DFT results

Task: estimate the WC result for rhombohedral Cr₂Te₃ in R-3, No. 148.
Answer: magnetization M 0.02 Bohr magnetons per atom
In the lab, Cr2Te3 (P-31c) shows a net moment of 0.8 μB/atom (from magnetisation measurements).

Q: What does PBE+U give for tetragonal GdMg₂Pt₉ in P4/mbm, No. 127?
A: The magnetization M is 0.58 Bohr magnetons per atom.

Task: estimate the DFT (PBEsol) result for hexagonal AgCo in P-6m2, No. 187 (under biaxial strain of -1% in the (11-20) plane).
Answer: magnetization M 0.84 Bohr magnetons per atom

Q: What does PBE+U give for hexagonal Cs₃F₉FeNi₂ in P6₃/mmc, No. 194?
A: The magnetization M is 0.00 Bohr magnetons per atom.

Task: estimate the BLYP+U result for MnTe in Cmc21.
Answer: magnetization M 0.00 Bohr magnetons per atom

Q: What does r2SCAN meta-GGA give for tetragonal Co₂FeIn in P4/mmm, No. 123?
A: The magnetization M is 1.40 Bohr magnetons per atom.

Q: What does r²SCAN0 give for CrF2 in P21/c (+1.2% biaxial strain in the (100) plane)?
A: The magnetization M is 1.33 Bohr magnetons per atom.

Q: What does r2SCAN meta-GGA give for monoclinic CoNa₂NiO₃ in C2/c, No. 15?
A: The magnetization M is 0.00 Bohr magnetons per atom.

Task: estimate the PBE+U result for orthorhombic Mg₃NiO₈Si₂ in Pmc2₁, No. 26.
Answer: magnetization M 0.14 Bohr magnetons per atom

Task: estimate the DFT (PBE) result for Ce2BiO2 in I4/mmm.
Answer: magnetization M 0.21 Bohr magnetons per atom

Task: estimate the DFT (PBE) result for monoclinic BaFeGe₉Rh in C2/c, No. 15.
Answer: magnetization M 0.05 Bohr magnetons per atom

Task: estimate the DFT-LDA result for cubic CoFeO₆Pb₂ in Fm-3m, No. 225 (remark: doubtful).
Answer: magnetization M 0.44 Bohr magnetons per atom

Task: estimate the DFT (PBE) result for orthorhombic CCrNTi in Pmmm, No. 47.
Answer: magnetization M 0.00 Bohr magnetons per atom

Task: estimate the HSE03 result for BaFe2ZrO6 in P4/mmm.
Answer: magnetization M 1.00 Bohr magnetons per atom

Q: What does DFT-LDA give for monoclinic MoSe₆Ti₂ in C2/m, No. 12 (cell parameters taken from MoSn₂Se₆)?
A: The magnetization M is 0.21 Bohr magnetons per atom.

Task: estimate the PBE+U result for monoclinic NiO₈RbSn₃ in Cm, No. 8.
Answer: magnetization M 0.08 Bohr magnetons per atom

Task: estimate the DFT (PBE) result for tetragonal Ni₃Ta₄Ti in I4/mcm, No. 140.
Answer: magnetization M 0.00 Bohr magnetons per atom

Q: What does DFT-LDA give for monoclinic Cl₂Mn in C2/m, No. 12 (shear strain of +2.25% between the [100] and [010] directions)?
A: The magnetization M is 0.00 Bohr magnetons per atom.

Task: estimate the RPBE result for CoMnO3 in R-3 (+1.6% biaxial strain in the (0001) plane) (remark: not the ground state).
Answer: magnetization M 1.17 Bohr magnetons per atom
Experiment gives unstrained CoMnO3 (ilmenite, R-3) a saturation moment per atom of 0.144 μB (extrapolated to 0 K and infinite field).

Q: What does DFT (PBE) give for orthorhombic NbO₈Ti₂V in Pmmm, No. 47?
A: The magnetization M is 0.14 Bohr magnetons per atom.

Q: What does DFT (PBE) give for cubic FeNi₃ in Fm-3m, No. 225?
A: The magnetization M is 1.09 Bohr magnetons per atom.
In the lab, FeNi3 (Pm-3m) shows a saturation moment per atom of 1.183 μB (magnetic induction).

Task: estimate the DFT-LDA result for tetragonal FeMnNiPd in P4mm, No. 99 (remark: doubtful: it relaxed to a cell whose proportions differ from the given one's by over 8%).
Answer: magnetization M 1.21 Bohr magnetons per atom

Task: estimate the SCAN result for B-phase O₂V.
Answer: magnetization M 0.33 Bohr magnetons per atom

Task: estimate the DFT (PBE) result for Heusler MnNi₂Sn (-2.25% biaxial strain in (111), no Poisson relaxation).
Answer: magnetization M 1.00 Bohr magnetons per atom
Measurements on unstrained MnNi2Sn (L2_1 Heusler, Fm-3m) find a saturation moment per atom of 0.995 μB.